First-principles data

G₀W₀@r2SCAN run on TaBO4 [I41/amd], start: r²SCAN finished: least direct gap by G0W0 from r2SCAN = 5.66 eV, excess of the least direct gap over the band gap by G0W0 from r2SCAN = 0.04 eV
HSE06 hybrid DFT run on PbFCl-type NdSeF (remark: 4f levels left out) finished: computed least direct gap = 1.74 eV
r2SCAN+rVV10 run on CuPt-ordered Ga2AsP [R3m], (11-20) surface finished: ionisation energy by the slab's functional = 5.24 eV, electron affinity by the slab's functional = 3.90 eV
r2SCAN meta-GGA run on YMgSi [I4/mmm], (110) slab finished: surface energy = 1.12 J/m²
DD-r2SCANH with spin-orbit coupling run on NaLuO2 [C2/c] finished: excess of the least direct gap over the band gap by DD-r2SCANH = 0.00 eV
LDA (charged gate) run on CN|Si1Ge1|F at −3% strain with 20×10¹² holes per cm² finished: Stark shift of the gap = -62 meV
r2SCAN meta-GGA run on barium bromate (Ba(BrO3)2) [C2/c] finished: volume = 18.2 Å³ per atom [measured: volume = 17.99 Å³/atom (diffraction)]
r2SCAN meta-GGA run on SrBeO2 [I-42d] finished: computed least direct gap = 5.47 eV